First-principles data

* O3-type NaRuO<sub>2</sub>: PET-OMat-S+D3(BJ) (machine-learned potential) V/N 10.7 A^3/atom; vs experiment: volume 10.84 Å³/atom (diffraction)
* Ru<sub>2</sub>CoCuAl<sub>2</sub> (P4/mmm): SevenNet-0 (machine-learned potential) C44 95.81 GPa, Poisson's ratio ν<sub>H</sub> in the Hill approximation 0.383, v<sub>L</sub> (polycrystal) 5.937 km s⁻¹, polycrystalline transverse sound velocity 2.585 km s⁻¹, Debye temperature from elastic constants 369.7 K
* zinc-blende aluminum monophosphide: GFN1-xTB (tight binding) V/N 21.5 A^3/atom
* Rb2SrPbBr6 (P21/c), -3.6% uniaxial strain along [100]: PW91 calculated direct gap E<sub>g</sub>,dir 2.565 eV
* TiZrGe (Cmcm): MACE-MPA-0 (machine-learned potential) Debye temperature from elastic constants 398.9 K
* HfVN<sub>2</sub> (P-3m1): PET-OMat-S (machine-learned potential) (remark: without LO-TO splitting) highest phonon wavenumber at q = 0 (without LO–TO splitting) 536 cm⁻¹
* tungsten(IV) sulfide (P6<sub>3</sub>/mmc), biaxially strained by -1% in the (0001) plane: PBE0 calculated direct gap E<sub>g</sub>,dir 3.187 eV; vs experiment: unstrained WS2 (P63/mmc): smallest direct gap 2.0 eV (300 K, A exciton transition energy, exciton binding not added)
* In4AlBN6 (P3m1), at 4 GPa: DFT (PBEsol) calculated VBM–CBM gap 0.15 eV
* Al2B3N5 (R3m): DFT (PBEsol) calculated direct gap E<sub>g</sub>,dir 3.535 eV
* ordered Mg<sub>0.5</sub>Zn<sub>0.5</sub>O (P3m1): DFT-LDA enthalpy of formation -2.38 eV atom⁻¹
* beta-trisilicon tetranitride, initial structure: P63/m: revPBE calculated direct gap E<sub>g</sub>,dir 4.516 eV; vs experiment: Si3N4 (cubic spinel, Fd-3m): band gap 4.8 eV (powder, soft X-ray absorption and emission spectroscopy)
* CuBiSCl<sub>2</sub> (Cmcm), uniaxial [010] strain of -1%: DFT (PBEsol) (remark: doubtful: it relaxed to a cell whose proportions differ from the given one's by over 8%) V/N 20.9 A^3/atom; vs experiment: unstrained CuBiSCl2 (Cmcm): volume 21.81 Å³/atom (diffraction)
* NaBrF (I4/mmm): HSE03 calculated VBM–CBM gap 1.77 eV
* LaLuO3 (C2/m): HSE06@PBE calculated direct gap E<sub>g</sub>,dir 5.804 eV; vs experiment: LaLuO3 (Pnma): optical gap 5.6 eV (at an unstated temperature, on a single crystal)
* AlCu (R-3m), -2% biaxial strain in the (0001) plane: DFT (PBEsol) V/N 12.9 A^3/atom; vs experiment: unstrained AlCu (C2/m): volume 14.03 Å³/atom (diffraction)
* δ-WN (P-6m2), +0.75% uniaxial strain along [11-20]: DFT (PBE) average lateral strain -0.187 %